barium gold aluminum arsenide Ba₂Au₃Al₄As [P-4m2] | DFT (LDA) | density of states within about 0.4 eV of the Fermi energy 0.519 states/eV per atom
TaSbRh₆ [P4/mmm], superlattice, 1/1 stacking | optB88-vdW (remark: doubtful: it includes the strain energy of another functional's geometry) | ΔEf -0.37 eV/atom
TiMoS₂Te₂ [P3m1] | mBEEF | density of states within about 0.4 eV of the Fermi energy 0.335 states/eV per atom
rutile SnO₂ | hybrid DFT (HSE06) | Voigt–Reuss–Hill shear modulus 100.4 GPa | VRH-averaged elastic modulus E 259.8 GPa | C11 257.4 GPa | C12 173.3 GPa | C13 154.3 GPa | C33 450.8 GPa; vs expt.: shear modulus 101.8 GPa (cassiterite (rutile structure), 298 K, isotropic average), Young's modulus 236 GPa (298 K), C11 262 GPa (single crystal, ultrasonic pulse superposition), C12 177 GPa (single crystal, ultrasonic pulse superposition), C13 156 GPa (single crystal, ultrasonic pulse superposition), C33 449.6 GPa (cassiterite (rutile structure), 298 K)
Co-Ni-Pt compound Co₆NiPt [P4/mmm], superlattice, 1/1 stacking | MACE-MPA-0 (machine-learned potential) | ΔEf 0.01 eV/atom
CeCuSi [P63/mmc] | hybrid DFT (HSE06) | computed bandgap energy 0.00 eV
TaMnO₂F₄ [P4/mmm], superlattice, 1/1 stacking | hybrid DFT (HSE06) | density of states within about 0.4 eV of the Fermi energy 0.048 states/eV per atom | spin polarization around the Fermi energy 59.45 % | largest local spin magnetic moment μ_spin 3.761 μ_B
Cu₃AsSe₂S₂ [P-42m], superlattice, 2/2 stacking | DFT-PBEsol | density of states within about 0.4 eV of the Fermi energy 0.430 states/eV per atom
Y₃PSb₂ [I4/mmm] | DFT (LDA) (remark: doubtful: it includes the strain energy of another functional's geometry) | ΔEf -1.32 eV/atom
Ni₆SiGe [R-3m], superlattice, 2/2 stacking | DFT-PBEsol | ΔEf -0.43 eV/atom
hafnium vanadium selenide HfVSe₄ [P-3m1], superlattice, 1/1 stacking | DFT (LDA) | density of states within about 0.4 eV of the Fermi energy 0.541 states/eV per atom | spin polarization around the Fermi energy 48.93 % | largest local spin magnetic moment μ_spin 1.097 μ_B
Hf-Zr-Co-Ni compound HfZrCoNi [Amm2] | DFT (r2SCAN) | a-axis lattice constant 4.067 Å | lattice parameter b 3.207 Å | cell parameter along the c axis 9.813 Å | calculated density 10.05 g/cm^3 | ⟨dNN⟩ 2.637 Å | avg. distance from Co to its 9 NNs 2.666 Å